Computed values

crystal	space group	case	functional	remark	result	lab value
Zr$_{2}$CN	R$\bar{3}$m, #166	+0.5% (0001) biaxial strain	PBE	-	cell volume per atom 13 Å³ per atom	-
Co3Pt2Ni3	P-4m2	+1.6% biaxial strain in the (001) plane	LDA	-	net spin moment 0.9 μB/atom	-
In$_{2}$AlPAs$_{2}$	Cm, #8	P = 1.5 GPa	PET-OMat-S (machine-learned potential)	-	cell volume per atom 26 Å³ per atom	-
PX-phase lead titanate	-	-3% (001) biaxial strain	PBE	-	cell volume per atom 15 Å³ per atom	unstrained PbTiO3 (I4/m): volume = 14.65 Å³/atom (293 K, diffraction)
LiNbO3	Pm-3m	-	PBE0@PBE	-	theoretical smallest direct gap 5.038 eV	LiNbO3 (R3c): smallest direct gap = 4.0 eV (single crystal, 298 K, direct transition)
AuCuCd4Sn4	C2	-	MACE-MPA-0 (machine-learned potential)	without LO-TO splitting	top zone-centre optical mode 148 cm⁻¹	-
ordered Hf$_{0.5}$Zr$_{0.5}$O$_{2}$	P$\bar{4}$m2, #115	+1.5% (001) biaxial strain	PET-OMat-S (machine-learned potential)	-	strain-induced change in total energy 8.610 meV per atom; avg. in-plane stress (+ = tension) 7.860 GPa	-
SnHfO$_{4}$	Cmmm, #65	-	HSE06@PBE	-	theoretical smallest direct gap 3.925 eV	-
ordered Sn$_{0.0625}$Si$_{0.4375}$Ge$_{0.5}$	P$\bar{4}$m2, #115	-	PW91	-	polycrystalline transverse sound velocity 3.547 km/s; elastic-constant Debye temperature T$_{D}$ 410.4 K	-
ordered Al$_{1.5}$Ga$_{0.5}$O$_{3}$	R$\bar{3}$, #148	50% unlike-species pairs, R$\bar{3}$ ordering	LAK	doubtful: it includes the strain energy of another functional's geometry	relative energy vs. R3 ordering 3.678 meV per atom	-
Ni2Ge	P63/mmc	+2% uniaxial strain along [0001]	PET-OMAD-S (machine-learned potential)	-	strain-induced change in total energy 3.110 meV per atom; axial stress under uniaxial loading (tensile positive) 4.250 GPa	-
PdTa2P3F3	Cm	-	PBE+D3(BJ)	-	theoretical smallest direct gap 0.325 eV	-
CaCO$_{3}$ (calcium carbonate)	Pnma, #62	-0.8% (001) biaxial strain	r²SCAN+D3(BJ)	-	electron effective mass 1.28 m_0	-
Zn5S3Se2	Cm	-	r²SCAN+rVV10	doubtful: it includes the strain energy of another functional's geometry	formation enthalpy -0.9 eV per atom	-
GaAlSe3	C2/m	-	PBE0@PBE	-	theoretical smallest direct gap 1.561 eV	-
ZrNb$_{2}$C$_{3}$	P$\bar{3}$m1, #164	-	PBEsol	-	(ρλ)_c 11.28 10⁻¹⁶ Ω m²	-
CdSbTe3	C2/m	-	PBE+D3(BJ)	doubtful	DOS within ~0.2 eV of E$_{F}$ 0.200 states/eV per atom	-
LaLuAl$_{2}$O$_{6}$	R32, #155	+1.2% (0001) biaxial strain	r2SCAN	-	cell volume per atom 11 Å³ per atom	-
Sn$_{2}$CGe	P3m1, #156	-	rev-vdW-DF2	-	crystal density 6.175 g/cm³; average nearest-neighbour interatomic distance 2.460 angstrom; unit-cell parameter a 3.478 angstrom; c-axis length 24.80 angstrom; Sn-site bond distance averaged over the first neighbor shell 2.720 angstrom	-
Ba2TiPbO6	Amm2	+3.6% biaxial strain in the (100) plane	PBE	-	electron effective mass 0.67 m_0	-
Mg$_{4}$ZrSnO$_{8}$	P2/m, #10	+4.5% equibiaxial strain in (001), other strain components zero	PBEsol	-	theoretical bandgap energy 2.8 eV	-
InZnAs	F$\bar{4}$3m, #216	-	SevenNet-l3i5 (machine-learned potential)	-	elastic constant C$_{11}$ 18.88 GPa; elastic constant C$_{12}$ 32.97 GPa; elastic constant C$_{44}$ -23.05 GPa	-
AlBN$_{2}$	P$\bar{6}$m2, #187	-	rev-vdW-DF2	-	unit-cell parameter a 2.880 angstrom; c-axis length 6.330 angstrom; crystal density 2.404 g/cm³; average nearest-neighbour interatomic distance 1.663 angstrom	-
TiNb$_{2}$Mo$_{5}$	Cm, #8	-0.8% (001) biaxial strain	PBE	-	DOS within ~0.2 eV of E$_{F}$ 0.679 states/eV per atom; strain-induced change in total energy 2.634 meV per atom; avg. in-plane stress (+ = tension) -2.920 GPa	-